First-principles data

HSE06 gives orthorhombic ScGe2NbO6 (Amm2, No. 38) ((001) biaxial strain, ε = -2%) a theoretical band gap of 3.98 eV. PBEsol gives anatase TiO2 (I41/amd) (-1.2% uniaxial strain along [001]) a lowest optical phonon at the zone centre (negative if imaginary) of 130.8 cm⁻¹. PBEsol gives tetragonal BaNbMnAs2 (I-4m2, No. 119) a theoretical band gap of 0.00 eV. PBE gives Cs2IBr (P4/mmm) a shear modulus (Hill average) of 5.62 GPa, a Young's modulus (Hill average) of 14.39 GPa, an elastic constant C11 of 23.80 GPa, an elastic constant C12 of 4.28 GPa and an elastic constant C13 of 4.53 GPa. r²SCAN predicts that PbS2 (I4/mcm) (+1% biaxial strain in the (100) plane) has a volume of 24.0 Å³/atom. PBE predicts that TiMoN2 (P-6m2) (+2.4% uniaxial strain along [1-100]) has a mean transverse strain of -0.611 %. PBEsol predicts that cubic KCaZrNbO6 (F-43m, No. 216) has a lowest optical phonon at the zone centre (negative if imaginary) of -182.6 cm⁻¹. LAK gives Ru6GeSn (R-3m) a density of states within about 0.2 eV of the Fermi level of 0.586 states/eV per atom, a spin polarisation near the Fermi level of 14.64 % and a largest spin moment on one atom of 1.150 μB. PBE+D4 predicts that CdSe (Fm-3m) (started as rocksalt) has a volume of 23.0 Å³/atom. In experiments on CdSe (P63mc), the volume is 28.05 Å³/atom (diffraction). LDA predicts that orthorhombic WO2Cl2 (Pmc2_1, No. 26) (-3% uniaxial strain parallel to [100]) (remark: doubtful) has a mean electron mass of 0.66 m_e. MACE-MPA-0 (machine-learned potential) gives monoclinic Pt2PdNiSi4 (Pm, No. 6) ((100) biaxial strain, ε = +1.2%) a volume of 14.6 Å³/atom. PET-OMat-S (machine-learned potential) gives orthorhombic Ti2NiSn (Ama2, No. 40) an energy of formation of -0.26 eV/atom. PET-MAD-S 1.6 (machine-learned potential) predicts that B2 NiAl (Pm-3m) (+0.8% biaxial strain in the (110) plane) has a volume of 11.9 Å³/atom. Experimentally, unstrained NiAl (Pm-3m) has a volume of 11.96 Å³/atom (diffraction). PBE gives monoclinic Cu2BiSbS4 (P2_1/m, No. 11) a theoretical band gap of 0.54 eV. LDA predicts that β-Zn2V2O7 (uniaxially strained by -3.6% along [100], zero transverse strain) has a mean electron mass of 1.33 m_e. PBEsol predicts that trigonal Nb2C (P-3m1, No. 164) ((0001) biaxial strain, ε = +1.6%) has a density of states within about 0.2 eV of the Fermi level of 0.516 states/eV per atom, an energy relative to the unstrained cell of 10.31 meV/atom and a mean in-plane stress, positive in tension of 7.392 GPa.